compound	space group	system	method	result	expt.
CdSe	Fm-3m, No. 225	-	DFT (LDA)	V/N 21.9 Å³/atom	CdSe (P63mc): volume 28.05 Å³/atom (diffraction)
Li2CdPb	Fm-3m, No. 225	-	DFT-PBEsol	V/N 19.1 Å³/atom	volume 18.71 Å³/atom (diffraction)
BiSb3SeTe5	Cm	-4.5% biaxial strain in the (100) plane	SevenNet-0+D3(BJ) (machine-learned potential)	V/N 29.9 Å³/atom	-
LaSbFe2O6	R32, No. 155	-	DFT-r2SCAN	computed energy band gap 0.00 eV	-